GeS (germanium monosulfide) (R3m)
functional: MACE-MPA-0 (machine-learned potential)
atomic volume: 21.0 Å^3/atom
experimental value: GeS (Pnma): volume 20.54 Å³/atom (diffraction)

tetragonal BaNi2As2 (I4/mmm), at 6 GPa
functional: PET-OMat-S (machine-learned potential)
atomic volume: 18.6 Å^3/atom

Cd<sub>2</sub>HgSeTe<sub>2</sub> (P3m1)
functional: DFT-PBEsol
atomic volume: 32.4 Å^3/atom

WMn (Pm-3m)
functional: DFT-PBE
remark: doubtful
atomic volume: 13.5 Å^3/atom

SnGe<sub>3</sub>Si<sub>8</sub> (P3m1), -2.4% biaxial strain parallel to (0001)
functional: GFN1-xTB (tight binding)
atomic volume: 22.5 Å^3/atom

MnSe (manganese selenide) (R-3m), -0.75% biaxial strain parallel to (0001)
functional: DFT-PBEsol
atomic volume: 18.5 Å^3/atom
experimental value: unstrained MnSe (P63mc): volume 24.70 Å³/atom (diffraction)

ZrTi<sub>3</sub>NbN<sub>5</sub> (I4mm), +2.4% biaxial strain parallel to (001)
functional: DFT-r2SCAN
atomic volume: 10.8 Å^3/atom

MoPtS<sub>3</sub>Se (Pm)
functional: r²SCAN+D3(BJ)
atomic volume: 19.0 Å^3/atom

Ti<sub>2</sub>GaAl (Pmmm), +2% biaxial strain parallel to (001)
functional: DFT-PBE
atomic volume: 16.4 Å^3/atom

TiRuTe (F-43m)
functional: PET-OMAD-S (machine-learned potential)
atomic volume: 18.7 Å^3/atom

AgMg<sub>2</sub>GaSe<sub>4</sub> (Pmn2<sub>1</sub>)
functional: DFT-PBEsol
atomic volume: 25.3 Å^3/atom

Ti (titanium) (P6/mmm)
functional: DFT-PBEsol
atomic volume: 16.4 Å^3/atom
experimental value: Ti (P63/mmc): volume 17.66 Å³/atom (diffraction)

TaNbSb<sub>2</sub> (P1), Cm configuration
functional: PET-OMAD-S (machine-learned potential)
atomic volume: 20.7 Å^3/atom

ScGaN<sub>2</sub> (P3m1)
functional: DFT-PBE
atomic volume: 13.2 Å^3/atom

K2NiF4-type strontium orthostannate (I4/mmm), +2% biaxial strain parallel to (100)
functional: DFT-PBEsol
atomic volume: 15.2 Å^3/atom

InAl2Sb2As (Imm2)
functional: DFT-r2SCAN
atomic volume: 29.0 Å^3/atom

GeLaYO<sub>4</sub> (I4mm)
functional: SevenNet-0 (machine-learned potential)
atomic volume: 14.2 Å^3/atom

Cd (cadmium) (I4/mmm)
functional: PET-OMat-S (machine-learned potential)
atomic volume: 23.2 Å^3/atom
experimental value: Cd (P63/mmc): volume 21.59 Å³/atom (diffraction)

Y<sub>3</sub>Ti<sub>3</sub>Al<sub>2</sub>C<sub>2</sub> (P4mm), +1.5% biaxial strain parallel to (100)
functional: PET-MAD-S 1.6 (machine-learned potential)
atomic volume: 19.3 Å^3/atom

TiMoH (Amm2), -0.8% biaxial strain in the (001) plane
functional: DFT-PBEsol
atomic volume: 11.2 Å^3/atom

zinc-blende SiGe
functional: GFN1-xTB (tight binding)
atomic volume: 23.1 Å^3/atom

CrSi2-type tantalum digermanide, -1.5% biaxial strain parallel to (10-10)
functional: DFT-r2SCAN
atomic volume: 15.7 Å^3/atom
experimental value: unstrained TaGe2 (P6222): volume 15.79 Å³/atom (diffraction)

MgCdZn<sub>2</sub>S<sub>4</sub> (P3m1), +0.75% uniaxial deformation along [11-20]
functional: PBE+D3(BJ)
atomic volume: 22.0 Å^3/atom

TlGaBi2 (P4/mmm), +2% biaxial strain in the (001) plane
functional: PET-OMAD-S (machine-learned potential)
atomic volume: 27.8 Å^3/atom

HfSiO<sub>4</sub> (hafnium silicate) (R-3m), at p = 8 GPa
functional: PET-OMAD-S (machine-learned potential)
atomic volume: 20.7 Å^3/atom
experimental value: HfSiO4 (I41/amd) at ambient pressure: volume 10.73 Å³/atom (diffraction)

Fe1 O3 Tl1 (R-3c), -1% biaxial strain in the (10-10) plane
functional: MACE-MPA-0 (machine-learned potential)
atomic volume: 12.3 Å^3/atom
experimental value: unstrained Fe1 O3 Tl1 (Pnma): volume 11.28 Å³/atom (diffraction)

FeCo2Si6 (P-3m1), +1% uniaxial strain along [0001]
functional: DFT-PBEsol
atomic volume: 12.6 Å^3/atom

Tm<sub>2</sub>Fe<sub>3</sub>Ge<sub>3</sub> (Amm2)
functional: DFT-PBE
atomic volume: 16.7 Å^3/atom

ZnSiPSb (Pmm2)
functional: DFT-PBE
atomic volume: 23.6 Å^3/atom

cubic BaTiO3 (Pm-3m)
functional: DFT-PBEsol
atomic volume: 12.7 Å^3/atom
experimental value: volume 13.61 Å³/atom (diffraction)

CaSc2SnO6 (R-3)
functional: SevenNet-l3i5 (machine-learned potential)
atomic volume: 13.6 Å^3/atom

Ni<sub>8</sub>Ge<sub>3</sub>Si (Pmm2)
functional: DFT-PBEsol
atomic volume: 11.2 Å^3/atom